Calculated properties

Crystal & Symmetry & Case & lab value & Method & Remark & Result \\
\hline
cubic HgTe & #216 & - & shear modulus 14.6 GPa (290 K, Hill average from single-crystal stiffnesses), Young's modulus 39.4 GPa (290 K, Hill average from single-crystal stiffnesses), C11 53.86 GPa (single crystal, 290 K, ultrasonic), C12 36.6 GPa (zinc blende, 300 K), C44 21.23 GPa (single crystal, 298 K), Poisson's ratio 0.35 (290 K, Hill average from single-crystal stiffnesses) & PBEsol & doubtful & shear modulus (Hill average) 11.49 GPa; Young's modulus (Hill average) 31.59 GPa; elastic constant C11 50.25 GPa; elastic constant C12 37.99 GPa; elastic constant C44 17.47 GPa; Poisson's ratio (Hill average) 0.375 \\
Ta4NbC5 & - & (100) film, about 9 Å thick ({211} on the underlying cubic axes), with Ti for the outermost Ta & - & PBEsol & - & density of states within about 0.2 eV of the Fermi level 0.384 states/eV per atom; spin polarisation near the Fermi level -9.22 %; largest spin moment on one atom 0.352 μB \\
NaZnAs & #129 & - & - & PBEsol & - & shear modulus (Hill average) 23.56 GPa; Young's modulus (Hill average) 59.56 GPa; elastic constant C11 100.7 GPa; elastic constant C12 15.25 GPa; elastic constant C13 21.05 GPa; elastic constant C33 67.35 GPa \\
Ta$_{2}$TiC$_{3}$(110) surface & #139 & 8.8-Å-thick slab & - & PET-MAD-S 1.6 (machine-learned potential) & - & surface energy 1.6 J/m2 \\
Nb$_{2}$W$_{5}$(001) surface & #12 & 10.5-Å-thick slab & - & PET-OMat-S (machine-learned potential) & - & surface energy 3.2 J/m2 \\
CdSn$_{5}$O$_{6}$ & #25 & fluorine replacing oxygen (F$_{O}$) (site 1 of 4), on 1 of 12 sublattice sites & - & LDA & - & density of states within about 0.4 eV of the Fermi level 0.121 states/eV per atom \\
LiGaS2 & Pna21 & (100) surface, 9.8 Å film & bulk LiGaS2 (Pna21): band gap 4.15 eV & PBEsol & - & calculated band gap 2.5 eV \\
B$_{2}$NP(11-20) surface & #160 & 8.7-Å-thick slab & - & LDA & - & ionization potential 5.1 eV \\
ordered Mg$_{0.6}$Zn$_{0.4}$O(100) surface & #12 & 4.3-Å-thick slab & - & PBE & - & ionization potential 3.8 eV \\
Al$_{2}$CTe(11-20) surface & #160 & 5.4-Å-thick slab & - & HSE06 & doubtful: the step to a band edge, which was taken from another method's bands, may not hold here & electron affinity 4.0 eV \\
SnSi$_{2}$Ge$_{3}$(100) surface & #119 & film thickness: 6.1 Å, termination: H & - & r2SCAN & - & surface energy relative to the bulk and H2 molecules 0.264 J/m² \\
SnPbS$_{2}$(110) surface & #123 & 11.8-Å-thick slab & - & LAK & doubtful: it includes the strain energy of another functional's geometry & surface energy -0.1 J/m2 \\
YCo$_{2}$Ge$_{2}$(100) surface & #139 & 3.9-Å-thick slab & - & PBE & - & density of states within about 0.2 eV of the Fermi level 0.945 states/eV per atom \\
rutile GeO$_{2}$ & - & neutral hydrogen interstitial (H$_{i}$), 24-atom simulation cell, Ge-rich chemical potentials & - & LDA & doubtful: it includes the strain energy of another functional's geometry & formation energy 1.3 eV \\
Au3In & Pmmn & (100) surface, 7.1 Å film & - & PBEsol & - & work function 4.9 eV \\
Ti$_{3}$V$_{2}$Ge$_{3}$ & #193 & iron replacing vanadium (Fe$_{V}$), on 1 of 8 sublattice sites & - & PBE & - & lattice constant a 7.450 Å; lattice constant c 5.053 Å; mean distance from the doped site to its 8 nearest neighbours 2.585 Å; change in volume per atom -0.454 % \\
W$_{3}$GeSi$_{5}$(010) surface & #8 & 9.1-Å-thick slab & - & PBEsol & - & density of states within about 0.2 eV of the Fermi level 0.543 states/eV per atom \\
Pd$_{3}$PtTe$_{4}$(10-10) surface & #164 & 10.8-Å-thick slab & - & LDA & doubtful & density of states within about 0.2 eV of the Fermi level 0.505 states/eV per atom \\
HfTiSSe3 & P3m1 & neutral Ti interstitial, 24-atom cell, from the pure elements & - & vdW-DF-cx & doubtful: it includes the strain energy of another functional's geometry & formation energy -1.6 eV \\
ordered Cd$_{0.25}$Zn$_{0.75}$Se$_{0.25}$S$_{0.25}$Te$_{0.5}$ & #8 & chlorine replacing sulfur (Cl$_{S}$), on 1 of 4 sublattice sites & - & PBEsol & doubtful: it includes the strain energy of another functional's geometry & substitution energy 0.9 eV \\
MnCrAl$_{2}$O$_{4}$Cl$_{4}$ & #42 & nanosheet, 2 monolayers & - & HSE06 & - & calculated band gap 1.8 eV \\
zinc-blende CdS & #216 & - & band gap 2.42 eV (sphalerite, 298 K) & GLLB-SC & - & calculated band gap 2.2 eV \\
rock-salt CsCl & Fm-3m & - & CsCl (Pm-3m): band gap 8.3 eV & HSE06@PBE & - & calculated widest gap near the Fermi level 6.169 eV; calculated gap between filled and empty levels 6.169 eV \\
B27 TiSi & - & vanadium replacing titanium, dopant: V, 12.5% & - & WC & - & density of states within about 0.4 eV of the Fermi level 0.467 states/eV per atom \\
orthorhombic NiGe(100) surface & #62 & 10.8-Å-thick slab & - & PBE & - & density of states within about 0.2 eV of the Fermi level 0.477 states/eV per atom \\
Cu$_{15}$Al$_{4}$ & #123 & lithium replacing copper (Li$_{Cu}$) (site 5 of 6), dopant: Li, 3.33% & - & r²SCAN+rVV10 & - & density of states within about 0.4 eV of the Fermi level 0.292 states/eV per atom \\
zinc-blende GaSb(110) surface & - & 8.6-Å-thick slab & bulk GaSb (sphalerite, F-43m): band gap 0.72 eV (at Γ) & HSE06@PBE & - & calculated smallest direct gap 1.596 eV \\
BaSrCaReS$_{6}$ & #82 & - & - & PBE & - & volume 25 Å³/atom \\
InGa3Se3S & P3m1 & Al substituting for Ga (next to 1 Ga and 3 S), 1 in 12 & - & PBE+D3(BJ) & - & lattice constant a 3.791 Å; lattice constant c 15.95 Å; mean distance from the doped site to its 4 nearest neighbours 2.383 Å; change in volume per atom -0.005 % \\
PtAuSnGe7 & P1 & - & - & PBE & - & calculated band gap 0.0 eV \\
ordered Mg$_{0.5}$Zn$_{0.5}$Se & - & (11-20) thin film, t ≈ 8 Å, outermost Se atoms replaced with O & - & PBEsol & - & electron affinity 3.5 eV \\
rock-salt TiC(110) surface & - & 7.6-Å-thick slab & - & PBE & - & density of states within about 0.2 eV of the Fermi level 0.422 states/eV per atom \\